Calculated properties

Within DFT (PBEsol), NpAl3 (Pm-3m, #221) (remark: not the ground state) is found to have a lattice parameter a of 4.212 Å. When it is measured, a = 4.262 Å.
The point defect Cl_{S} (2-fold site) in PdGeS2Se (C2/m, #12) (1-in-12 replacement) was studied in r2SCAN+rVV10, where its lattice parameter a equals 14.27 Å, its unit-cell parameter b equals 3.526 Å, its lattice constant c equals 9.379 Å, its mean distance between the dopant and its 2 nearest neighbours equals 2.404 Å and its lattice volume change on a per-atom basis equals 0.406 %.
Y4PdGa12 (Im-3m, #229) was studied in DFT (r2SCAN), where its lattice parameter a equals 8.580 Å.
Fe substituting for Ni in Sc3PdNi2 (P4/mmm) (1 in 8) was studied in DFT (r2SCAN), where its lattice parameter a equals 3.177 Å, its lattice constant c equals 9.674 Å, its mean distance between the dopant and its 8 nearest neighbours equals 2.720 Å and its lattice volume change on a per-atom basis equals -0.413 %.
Within hybrid DFT (HSE06), a two-dimensional structure of WMo2Se3Te3 is found to have a lattice parameter a of 3.396 Å, a unit-cell parameter b of 17.58 Å and a vertical distance between the top and bottom atoms of 3.782 Å.
Within DFT (PBEsol), InGaPSb (P3m1, #156) is found to have a lattice parameter a of 4.199 Å, a lattice constant c of 7.067 Å, a ρ of 5.191 g/cm³, an average nearest-neighbor distance ⟨dNN⟩ of 2.550 Å and a shortest interatomic contact of 2.503 Å.
Within DFT (r2SCAN), half-Heusler LuPtSb is found to have a lattice parameter a of 6.492 Å. As measured, it has a = 6.468 Å (powder XRD).
Within DFT (r2SCAN), the point defect Ba_{Sr} (11-fold site) in Sr3Sn4Sb (I4/mcm, #140) (1-in-12 replacement) is found to have a lattice parameter a of 8.992 Å, a lattice constant c of 12.86 Å, a mean distance between the dopant and its 11 nearest neighbours of 3.737 Å and a lattice volume change on a per-atom basis of 0.868 %.
Within DFT (r2SCAN), Ti5NbC2N4 (P3m1, #156) is found to have a lattice parameter a of 3.030 Å and a lattice constant c of 14.95 Å.
Within DFT (r2SCAN), PtNi2Ga (I-4m2) is found to have a lattice parameter a of 3.751 Å and a lattice constant c of 7.082 Å.
The point defect Li_{Zn} in MgAgZn (P-6m2, #187) (1-in-12 replacement) was studied in DFT (r2SCAN), where its lattice parameter a equals 4.520 Å, its lattice constant c equals 2.930 Å, its mean distance between the dopant and its 11 nearest neighbours equals 2.898 Å and its lattice volume change on a per-atom basis equals 0.268 %.
The point defect Re_{Cu} in stannite Cu2ZnSnSe4 (1-in-8 replacement) was studied in DFT (r2SCAN), where its lattice parameter a equals 5.746 Å, its lattice constant c equals 11.43 Å, its mean distance between the dopant and its 4 nearest neighbours equals 2.384 Å and its lattice volume change on a per-atom basis equals 2.055 %.
The point defect Ag_{Cu} in Pd4Cu (I4/mmm, #139) (1-in-5 replacement) was studied in DFT (r2SCAN), where its lattice parameter a equals 2.742 Å, its lattice constant c equals 19.28 Å, its mean distance between the dopant and its 12 nearest neighbours equals 2.722 Å and its lattice volume change on a per-atom basis equals 1.686 %.
The point defect Mn_{Fe} in langasite-type Sr3Fe3Si2SbO14 (1-in-6 replacement) was studied in DFT (r2SCAN) (remark: not the ground state), where its lattice parameter a equals 8.273 Å, its lattice constant c equals 5.162 Å, its mean distance between the dopant and its 4 nearest neighbours equals 1.941 Å and its lattice volume change on a per-atom basis equals -0.578 %.
Within DFT (r2SCAN), Mg2Zn4S3Se3 (Pm) is found to have a lattice parameter a of 6.893 Å, a unit-cell parameter b of 3.976 Å and a lattice constant c of 9.716 Å.
Within DFT (r2SCAN), Al5N4P (I-4m2, #119) is found to have a lattice parameter a of 3.255 Å and a lattice constant c of 22.69 Å.
Within DFT (r2SCAN), Ca substituting for Ba in Ba2Se3 (Cmc21) (1 in 12) is found to have a lattice parameter a of 8.549 Å, a unit-cell parameter b of 9.155 Å, a lattice constant c of 8.421 Å, a mean distance between the dopant and its 7 nearest neighbours of 3.220 Å and a lattice volume change on a per-atom basis of -1.492 %.
As substituting for S (next to 4 Zn) in Mg3Zn4S2Se5 (R3m) (1 in 6) was studied in hybrid DFT (HSE06), where its lattice parameter a equals 4.066 Å, its lattice constant c equals 69.48 Å, its mean distance between the dopant and its 4 nearest neighbours equals 2.508 Å and its lattice volume change on a per-atom basis equals 0.861 %.
Within DFT (r2SCAN), LaNi2In (R-3m, #166) is found to have a lattice parameter a of 4.455 Å, a lattice constant c of 14.03 Å, a ρ of 7.670 g/cm³, an average nearest-neighbor distance ⟨dNN⟩ of 2.642 Å and a shortest interatomic contact of 2.605 Å.
Within DFT (r2SCAN), the point defect P_{As} in Sr2As (I4/mmm, #139) (1-in-10 replacement) is found to have a lattice parameter a of 4.835 Å, a lattice constant c of 16.83 Å, a mean distance between the dopant and its 9 nearest neighbours of 3.351 Å and a lattice volume change on a per-atom basis of -0.535 %.
Within DFT (r2SCAN), La13Zn2 (P-1, #2) is found to have a lattice parameter a of 6.660 Å, a unit-cell parameter b of 8.825 Å and a lattice constant c of 9.652 Å.
Pd3Ag7 (P-1, #2) was studied in DFT (r2SCAN), where its lattice parameter a equals 4.071 Å, its unit-cell parameter b equals 5.699 Å and its lattice constant c equals 7.535 Å.
Within DFT (PBEsol), ScPtIn2 (C2/m, #12) is found to have a lattice parameter a of 6.333 Å, a unit-cell parameter b of 6.333 Å and a lattice constant c of 8.530 Å.
Mn2V3O8 (C2/m) was studied in DFT (r2SCAN), where its lattice parameter a equals 10.53 Å, its unit-cell parameter b equals 5.815 Å and its lattice constant c equals 4.835 Å.